compound & space group & system & method & remark & result & lab value \\
\hline
rocksalt LiF & - & - & PET-OMAD-S (machine-learned potential) & - & volume 8.0 Å³ per atom & volume 8.17 Å³/atom (diffraction) \\
hexagonal LiO & - & - & r2SCAN+rVV10 & - & volume 7.8 Å³ per atom & volume 8.37 Å³/atom (diffraction) \\
antifluorite Rh2P & - & - & DFT (PBEsol) & - & volume 13.8 Å³ per atom & volume 13.90 Å³/atom (diffraction) \\
MgSO4 & I-4 & - & HSE06@PBE & - & computed band gap 7.45 eV & - \\
MgZnSe2 & R-3m & - & DFT (PBE) & - & mean electron mass 0.22 electron masses & - \\
MoVN2 & P-6m2 & on the lattice of NbVN2 & DFT (PBEsol) & - & mean distance to the nearest neighbour 2.110 Å; mean distance from the Mo site to its 6 nearest neighbours 2.141 Å & - \\
AuSn3 & Pm-3m & - & DFT (PBE) & without LO-TO splitting & top optical phonon 109 cm⁻¹ & - \\
cassiterite (SnO2) & - & -2% biaxial strain in the (001) plane & PBEsol+D3 & - & lowest optical phonon at the zone centre (negative if imaginary) -52.13 cm⁻¹ & - \\
SrGaSiH & P3m1 & -1% biaxial strain in the (0001) plane & DFT (PBEsol) & - & volume 17.8 Å³ per atom & unstrained SrGaSiH (P3m1): volume 19.00 Å³/atom (diffraction) \\
CdZn2SSe2 & I-4m2 & on the lattice of MgZn2SSe2 & DFT (PBE) & - & mean electron mass 0.10 electron masses & - \\
IrAu & P-6m2 & - & DFT (PBEsol) & - & density 20.81 g/cm³; mean distance to the nearest neighbour 2.760 Å; lattice constant a 2.760 Å; lattice constant c 4.709 Å; mean distance from the Au site to its 12 nearest neighbours 2.801 Å & - \\
bcc W & - & -1% biaxial strain in the (001) plane & DFT (PBE) & - & computed band gap 0.00 eV & unstrained W (Im-3m): band gap 0 eV (a metal, no gap) \\
zinc-blende GaAs & F-43m & -1.5% biaxial strain in the (111) plane & GW (G0W0 from PBE) & - & computed smallest direct gap 1.325 eV & unstrained GaAs (sphalerite, F-43m): band gap 1.42 eV (298 K) \\
CdGeN2 & R-3m & - & DFT (PBEsol) & - & hole mass (harmonic mean over directions) 0.585 m_e; shear modulus (Hill average) 82.67 GPa; Young's modulus (Hill average) 216.4 GPa; elastic constant C11 354.0 GPa; elastic constant C12 119.2 GPa & - \\
hcp Sc & P63/mmc & - & r2SCAN meta-GGA & - & resistivity at 300 K 57.1 μΩ cm & resistivity 61 μΩ cm (295 K) \\
gamma TiAl & - & at 4 GPa & PET-OMat-S (machine-learned potential) & without LO-TO splitting & top optical phonon 308 cm⁻¹ & - \\